Calculated properties

| Compound | Symmetry | System | Method | Remark | Result | measured |
|---|---|---|---|---|---|---|
| cubic ordered Mg₀.₂₅Zn₀.₇₅O | No. 221 | - | DFT (PBE) | - | crystal density 5.886 g/cm^3; average nearest-neighbor distance ⟨d_NN⟩ 2.157 Å; length of lattice vector a 4.313 Å; average nearest-neighbor distance around Mg (CN = 6) 2.157 Å; average nearest-neighbor distance around Zn (CN = 6) 2.157 Å | - |
| orthorhombic IrTaSi₂(010) slab | No. 31 | film thickness 11.2 Å | DFT (PBEsol) | doubtful: it includes the strain energy of another functional's geometry | surface energy per unit area 1.92 J/m2 | - |
| InCl | Cmcm | (001) surface, 6.8 Å film | r2SCAN meta-GGA | - | electron affinity 3.08 eV | - |
| hexagonal VC(11-20) slab | No. 187 | film thickness 8.4 Å | DFT (PBEsol) | - | E_vac − E_F 3.90 eV | VC (Fm-3m): work function = 3.85 eV (298 K) |
| Mg6AsP2Br3 | R32 | - | PET-OMAD-S (machine-learned potential) | - | formation energy per atom -0.77 eV atom⁻¹ | - |
| Rb2Bi2Al2O7 | P-3m1 | - | PBE0@PBE | - | theoretical band-gap energy 5.43 eV | - |
| WMoN2 | P63/mmc | neutral Mo-on-W antisite, under +0.75% of biaxial strain in the (0001) plane (on the ordered crystal's own axes), 32-atom cell | DFT (PBE) | - | mean outward NN displacement Δr around the defect 0.011 Å; maximum host-atom displacement 0.012 Å | - |
| monoclinic CoGe | C2/m | (100) surface, 17.1 Å film | DFT-LDA | doubtful: it includes the strain energy of another functional's geometry | surface energy per unit area 2.14 J/m2 | - |
| tetragonal TaHf₄C₅ | No. 87 | - | revPBE | - | average DOS within approximately ±0.4 eV of the Fermi level 0.185 states/eV per atom | - |
| monoclinic Mn₂P₂S₃Te₃ | No. 8 | 2D sheet, 1 ML | DFT (PBE) | - | total magnetic moment per atom 0.91 μB per atom | - |
| monoclinic ordered Ge₀.₅Si₀.₅P | No. 8 | 2D sheet, 1 ML | PBE0@PBE | - | theoretical band-gap energy 3.10 eV | - |
| AlGa3N4 | Cm | (010) surface, 6.3 Å film | DFT (PBEsol) | - | electron affinity 3.88 eV | - |
| Pd4S | P-421c | (100) surface, 7.6 Å film | DFT (PBE) | - | E_vac − E_F 4.82 eV | - |
| Au | - | - | r2SCAN meta-GGA | - | mean atomic volume 17.6 Å3/atom | volume = 16.96 Å³/atom (diffraction) |
| Rh | - | Pt_Rh defect, on 1 of 27 sublattice sites | MACE-MPA-0 (machine-learned potential) | - | substitution energy -0.08 eV | - |
| triclinic SnMg₄GeSi₂N₈ | No. 1 | V_Mg⁰ defect (site 2 of 4), 32-atom supercell, referenced to the pure elements | PET-OMat-S (machine-learned potential) | - | formation enthalpy 6.33 eV | - |